compound  symmetry  case  theory  result  measured
Zn2SiTe4  I-42m  -  r²SCAN  mass per unit volume 5.19 g/cm³; decomposition energy (negative if stable) 18 meV atom⁻¹; atomisation energy per atom 2.73 eV per atom  -
Mg3GaN  Pm-3m  -  Boltzmann equation in r2SCAN  relative coherence contribution to the lattice thermal conductivity at room temperature (BTE, r2SCAN) 2.85 %; r2SCAN Boltzmann-equation mean phonon linewidth relative to frequency at room temperature 1.50 %  -
AgMgInSe₃  C222  -  r²SCAN  mean atomic volume 27 Å^3/atom  -
BaBiBS₄  P-1  -  r²SCAN  mass per unit volume 4.52 g/cm³; decomposition energy (negative if stable) -4 meV atom⁻¹; atomisation energy per atom 4.28 eV per atom  -
NKN  Pm  -  r2SCAN, at 0 K, by one route  Psp 49.6 μC cm⁻²  Na0.5K0.5NbO3 (alloy, perovskite, Amm2): spontaneous polarisation = 21 μC/cm² (298 K, saturated polarization at 80 kV/cm, c-axis textured film on Pt80Ir20, P-E hysteresis loop)
Tl₂VF₄  I4/mmm  -  r²SCAN  E_f -2.4 eV per atom  -
TaMoB2  Amm2  -  the Boltzmann equation for a metal (on r2SCAN's electron-phonon coupling, with PBEsol's spin-orbit correction)  electron mean free path λ (300 K) 6.9 nm; ρph(300 K) 15.56 micro-ohm cm; ρ(300 K) for 8 nm × 8 nm wire (r2SCAN, SOC-corrected where applicable) 22.9 micro-ohm cm; Drude momentum relaxation time of electrons at room temperature in r2SCAN, with any spin-orbit coupling correction included 9.0 fs; maximum-to-minimum directional resistivity ratio from r2SCAN with any spin-orbit coupling correction 1.62; phonon-limited resistivity at room temperature along the most conductive direction (r2SCAN, with any spin-orbit correction) 13.19 micro-ohm cm  -
TiNi₄P₂  P4₂/mnm  -  r²SCAN  mass per unit volume 7.09 g/cm³; decomposition energy (negative if stable) 15 meV atom⁻¹; atomisation energy per atom 5.02 eV per atom; Fermi-level density of states 0.73 per eV per atom  -
Rb₂Au₃Pb  Pmma  -  r²SCAN  modulus of rigidity 11 GPa; Young's modulus E 30 GPa  -
chalcopyrite magnesium silicon arsenide  I-42d  (110)-oriented surface  r2SCAN+rVV10  ionization potential (IP) 5.5 eV  -
Sr₁₀Sb₄O₃  I4/mmm  -  r2SCAN+rVV10  mass per unit volume 4.94 g/cm³; decomposition energy (negative if stable) 79 meV atom⁻¹; atomisation energy per atom 4.10 eV per atom; Fermi-level density of states 0.36 per eV per atom  -
orthorhombic ZnSiN2  Pna21  -  r2SCAN with independent particles and HSE06's gap  Abbe number Vd 42.5; polarization anisotropy of the absorption onset 0.10 eV; ε∞ (IPA) 4.42; theoretical maximum solar cell efficiency for a film 500 nm thick 0.0 %; optical absorption coefficient α at 589 nm 0.00 per μm  -
Hg₃BeS₄  I-42m  -  the Bethe-Salpeter equation for an X-ray absorption spectrum (on r2SCAN's bands)  BSE absorption cross-section at the first Be K-edge peak 3.30 Mb  -
Ti₅O₂  C2/c  -  r²SCAN  bulk modulus 177 GPa  -
RuRhGa₂  Fm-3m  -  r²SCAN  bulk modulus 222 GPa  -
RbScF₄  Cmcm  -  derived from HSE06, and from the Bethe-Salpeter equation (on r2SCAN's bands, from G0W0's gap), with any spin-orbit correction  lowest bright exciton energy (incl. any SOC shift) 8.60 eV  -
MnGa2S4  I-4  -  r2SCAN+rVV10  mean atomic volume 21 Å^3/atom  MnGa2S4 (C2/c): volume = 20.77 Å³/atom (diffraction)
Ca₃Cr₂O₇  Cmc2₁  -  r2SCAN+U with independent particles and r2SCAN+U's gap, where absorption reaches 1 per μm  absorption onset (α = 1 μm⁻¹) 1.01 eV  -
KBaLaWO₆  F-43m  -  r²SCAN  modulus of rigidity 40 GPa; Young's modulus E 109 GPa  -
pyrite-type nickel diselenide  Pa-3  -  r²SCAN  magnetic moment per atom 0.0 μB/atom  -
ErCu₃S₃  R-3  (11-23)-oriented surface  r²SCAN  surface energy 0.5 J/m²  -
Rb₃Pd₄F₁₂  R-3m  -  r²SCAN  mass per unit volume 4.98 g/cm³; decomposition energy (negative if stable) 28 meV atom⁻¹; atomisation energy per atom 3.53 eV per atom; Fermi-level density of states 0.23 per eV per atom  -
mercuric molybdate  C2/c  -  r2SCAN+rVV10  E_f -1.6 eV per atom  -
CaPdBi₂  P4/nmm  -  r2SCAN+rVV10  magnetic moment per atom 0.0 μB/atom  -
Pt2RhGe  Fmmm  -  r²SCAN  mass per unit volume 15.89 g/cm³; decomposition energy (negative if stable) 37 meV atom⁻¹; atomisation energy per atom 5.50 eV per atom; Fermi-level density of states 0.85 per eV per atom  -
BaPdGa₆  P4/mmm  (112)-oriented surface  r²SCAN  WF 3.6 eV  -
Mg₂CdZnO₄  Pmn2₁  -  r²SCAN  modulus of rigidity 38 GPa; Young's modulus E 104 GPa  -
filled skutterudite SrFe₄Sb₁₂  -  -  r2SCAN+DMFT at 600 K with no U on the anions and a fixed double counting  DMFT luminous transmittance of a 10 nm thick metallic film 12 %; PM-phase bandgap Eg in the DMFT calculation of optical spectra 0.0 eV; ratio of DMFT to DFT optical spectral weight up to 0.5 eV 73 %; DMFT-calculated linear absorption coefficient for 5000 nm light 14.2 per μm; DMFT reflectance at 5000 nm 71 %; flat-surface solar absorptivity calculated by DMFT 44.6 %  band gap = 0 eV (filled skutterudite, a metal, no gap)
TaNb₄Ge₃  I4/mcm  -  r²SCAN  magnetic moment per atom 0.0 μB/atom  -
lithium hexachlorozirconate  P-31m  -  r²SCAN  modulus of rigidity 19 GPa; Young's modulus E 47 GPa  -
Hf₂NiN  Cmcm  -  r²SCAN  mean atomic volume 14 Å^3/atom  -
Cs2Zn3SnP4  C222  temperature: 300  r2SCAN+rVV10  lattice contribution to the c-axis thermal conductivity at room temperature from Boltzmann transport theory at the r2SCAN level 2.25 W m⁻¹ K⁻¹  -